Computed values

compound, space group, system, functional, result, expt.
scandium monotelluride, P63/mmc, "substitutional Zr on the Sc site (ZrSc), 25% Zr", r2SCAN meta-GGA, lattice constant a 4.147 Å; lattice constant c 13.65 Å; mean distance from the doped site to its 6 nearest neighbours 2.947 Å; change in volume per atom -0.358 %, -
Al2CaSi2, P-3m1, -, DFT (PBE), lattice constant a 4.158 Å; lattice constant c 7.083 Å; density 2.352 g/cm³; mean distance to the nearest neighbour 2.620 Å; shortest distance between two atoms 2.515 Å, "a = 4.137, c = 7.131 Å (trigonal Al2CaSi2-type, 298 K, single crystal X-ray diffraction)"
Ta3W2Cr3N4, P4mm, -, DFT (PBE), lattice constant a 3.026 Å; lattice constant c 15.01 Å, -
indium nitride, -, "substitutional O on the N site (ON), 25% O", r2SCAN meta-GGA, lattice constant a 3.578 Å; lattice constant c 5.784 Å; mean distance from the doped site to its 4 nearest neighbours 2.219 Å; change in volume per atom 2.494 %, -
Cd3Hg2S4Se, R3m, "substitutional In on the Hg site (InHg) (next to 4 S), 25% In", DFT (PBE), lattice constant a 4.280 Å; mean distance from the doped site to its 4 nearest neighbours 2.618 Å; change in volume per atom 1.459 %, -
GeSb2Se4, R3m, -, rev-vdW-DF2, lattice constant a 4.024 Å; lattice constant c 39.01 Å; density 5.757 g/cm³; mean distance to the nearest neighbour 2.792 Å; mean spacing of the layers 13.00 Å, -
NbO6Pb2Ti, P4/mmm, "substitutional Bi on the Ti site (BiTi), 1 in 4", DFT-LDA, lattice constant a 4.015 Å; lattice constant c 8.035 Å; mean distance from the doped site to its 6 nearest neighbours 2.204 Å; change in volume per atom 5.230 %, -
indium bismuthide, P4/nmm, "substitutional Sn on the Bi site (SnBi), under +0.5% of biaxial strain in the (001) plane, 25% Sn", DFT (PBE), lattice constant a 4.995 Å; lattice constant c 4.833 Å; mean distance from the doped site to its 4 nearest neighbours 3.262 Å; change in volume per atom -3.322 %, -
AuInTe2, P3m1, "substitutional Zr on the In site (ZrIn), 1 in 9", DFT (PBEsol), lattice constant a 4.549 Å; lattice constant c 7.312 Å; mean distance from the doped site to its 4 nearest neighbours 2.786 Å; change in volume per atom -0.244 %, -
Al2CS, R3m, "substitutional N on the C site (NC), 1 in 7", DFT (PBEsol), lattice constant a 3.415 Å; lattice constant c 17.99 Å; mean distance from the doped site to its 4 nearest neighbours 1.979 Å; change in volume per atom -1.641 %, -
TaN, P63/mmc, -, r2SCAN meta-GGA, lattice constant a 2.952 Å; lattice constant c 5.644 Å, "a = 3.048, c = 4.918 Å (diffraction)"
Ga2N5Sc3, I4/mmm, -, DFT (PBEsol), lattice constant a 3.111 Å; lattice constant c 21.93 Å; density 5.387 g/cm³; mean distance to the nearest neighbour 2.165 Å; shortest distance between two atoms 2.157 Å, -
Al2AsP, R3m, "substitutional Ge on the Al site (GeAl) (next to 3 As and 1 P), under -1% of biaxial strain in the (0001) plane ({111} on the underlying cubic axes), 1 in 14", DFT (PBEsol), lattice constant a 3.902 Å; lattice constant c 19.46 Å; mean distance from the doped site to its 4 nearest neighbours 2.421 Å; change in volume per atom 0.203 %, -
Ag2O2Pd, Immm, -, r2SCAN meta-GGA, lattice constant a 3.014 Å; lattice constant b 4.556 Å; lattice constant c 9.935 Å, "a = 3.008 Å (X-ray powder diffraction, on the paper's own axes)"
Ga2AlNAs2, Pm, "Cd substituting for Al (next to 4 As), 1 in 4", DFT (PBE), lattice constant a 6.572 Å; lattice constant b 3.731 Å; lattice constant c 9.320 Å; mean distance from the doped site to its 4 nearest neighbours 2.527 Å; change in volume per atom 1.300 %, -
GeMn3, P63/mmc, -, DFT (PBEsol), lattice constant a 5.098 Å; lattice constant c 4.114 Å; density 8.517 g/cm³; mean distance to the nearest neighbour 2.485 Å; shortest distance between two atoms 2.464 Å, "a = 5.36, c = 4.32 Å (hexagonal DO19)"
W3Ge2Si4, C2/m, -, DFT-LDA, lattice constant a 7.890 Å; lattice constant b 4.556 Å; lattice constant c 7.892 Å; density 10.94 g/cm³; mean distance to the nearest neighbour 2.589 Å; β of the conventional cell 120.0 °, -
zinc-blende GeSi, -, "substitutional B on the Si site (BSi), 1 in 16", DFT (PBE), lattice constant a 5.546 Å; mean distance from the doped site to its 4 nearest neighbours 2.143 Å; change in volume per atom -2.715 %, -
IrO2, Pa-3, -, DFT (PBEsol), lattice constant a 4.859 Å; density 12.99 g/cm³; mean distance to the nearest neighbour 1.988 Å; shortest distance between two atoms 1.988 Å, "IrO2 (tetragonal, P42/mnm): density = 11.66 g/cm³"
Fe3NiB2, Cmcm, "Zn substituting for Ni, 1 in 4", DFT (PBEsol), lattice constant a 7.067 Å; lattice constant b 7.119 Å; lattice constant c 4.166 Å; mean distance from the doped site to its 15 nearest neighbours 2.491 Å; change in volume per atom 1.232 %, -
Si6Sr, Cmcm, -, DFT-LDA, lattice constant a 4.459 Å; lattice constant b 10.13 Å; lattice constant c 11.50 Å; density 3.275 g/cm³; mean distance to the nearest neighbour 2.476 Å; mean distance from Sr to its 18 nearest neighbours 3.350 Å, "b = 10.256, c = 11.698 Å (293 K, Guinier X-ray powder diffraction, on the paper's own axes)"
bct tin, I4/mmm, "Pb at a substitutional site (PbSn), 12.5% Pb", r2SCAN meta-GGA, lattice constant a 4.070 Å; lattice constant c 3.350 Å; mean distance from the doped site to its 10 nearest neighbours 3.334 Å; change in volume per atom 2.301 %, -
hafnium titanate, Cm, "substitutional Nb on the Ti site (NbTi) (6-fold site), 16.7% Nb", DFT (PBEsol), lattice constant a 12.72 Å; lattice constant b 3.891 Å; lattice constant c 6.739 Å; mean distance from the doped site to its 6 nearest neighbours 2.021 Å; change in volume per atom 1.176 %, -
KYF2I2, R3m, "S substituting for I (6-fold site), 1 in 8", PBE+D3(BJ), lattice constant a 4.103 Å; lattice constant c 33.10 Å; mean distance from the doped site to its 6 nearest neighbours 2.861 Å; change in volume per atom -1.274 %, -
PtZnSn2, P-3m1, -, DFT (PBE), lattice constant a 4.398 Å; lattice constant c 5.223 Å, -
α-cadmium sulfate, -, -, DFT (PBE), lattice constant a 6.588 Å; lattice constant b 4.857 Å; lattice constant c 4.888 Å; density 4.426 g/cm³; mean distance to the nearest neighbour 1.622 Å; mean distance from S to its 4 nearest neighbours 1.494 Å, "a = 6.558, b = 4.698, c = 4.719 Å (diffraction, on the paper's own axes), density = 4.69 g/cm³ (rhombic)"
CGe3Si4, P-43m, -, DFT (PBE), lattice constant a 5.299 Å, -
SrCaOsH6, F-43m, -, r2SCAN meta-GGA, lattice constant a 7.435 Å; density 5.236 g/cm³; mean distance to the nearest neighbour 1.925 Å; shortest distance between two atoms 1.723 Å, -
Ga2InO6Sc, P-3m1, -, DFT (PBEsol), lattice constant a 3.308 Å; lattice constant c 11.86 Å; density 5.839 g/cm³; mean distance to the nearest neighbour 1.978 Å; shortest distance between two atoms 1.910 Å, -
CsMn2P2, I4/mmm, -, DFT (PBE), lattice constant a 3.818 Å; lattice constant c 14.81 Å; density 4.686 g/cm³; mean distance to the nearest neighbour 2.554 Å; shortest distance between two atoms 2.280 Å, "a = 4.095, c = 14.204 Å (298 K, X-ray powder diffraction)"
N5Ta2W3, P-6m2, "substitutional Hf on the W site (HfW) (site 2 of 2), 1 in 12", DFT (PBE), lattice constant a 2.918 Å; lattice constant c 14.46 Å; mean distance from the doped site to its 6 nearest neighbours 2.262 Å; change in volume per atom 0.563 %, -
ReO3-type aluminum fluoride, -, -, DFT (PBE), lattice constant a 3.640 Å, -